compound & space group & system & observed & theory & remark & result \\
\hline
Fe₅GaV₄ & #123 & - & - & WC & - & mean atomic volume 11.6 Å3/atom \\
Hf₂S₅SeZr & #156 & - & - & MN15-L & - & computed minimum direct band gap 1.450 eV \\
GeIrTa & #111 & - & - & hybrid DFT (HSE06) & - & mean atomic volume 18.1 Å3/atom \\
Hf3GeN & Cmcm & +1.6% biaxial strain in the (100) plane & - & DFT (r2SCAN) & - & electronic DOS in a window of about ±0.2 eV centered on the Fermi energy 0.368 states/eV per atom; E(ε) − E(0) 6.701 meV atom⁻¹; mean in-plane stress (negative in compression) 4.295 GPa \\
Ag₂AlCl₆Na & #146 & +2.4% biaxial strain parallel to (101̄0), zero out-of-plane strain & - & DFT (LDA) & - & computed band gap 2.53 eV \\
Ag2GeS3 & Cmc21 & +1.6% biaxial strain in the (100) plane & unstrained Ag2GeS3 (Cmc21): band gap = 1.98 eV (optical absorption edge) & evGW0@r2SCAN & - & computed band gap 1.65 eV \\
Ag3TeSe3Br & R3m & - & - & DFT-PBEsol & - & computed band gap 0.56 eV \\
Nb2MoGe2 & P4/mbm & - & - & PET-OMAD-S (machine-learned potential) & without LO-TO splitting & highest-frequency Γ mode without LO–TO splitting 295 cm^-1 \\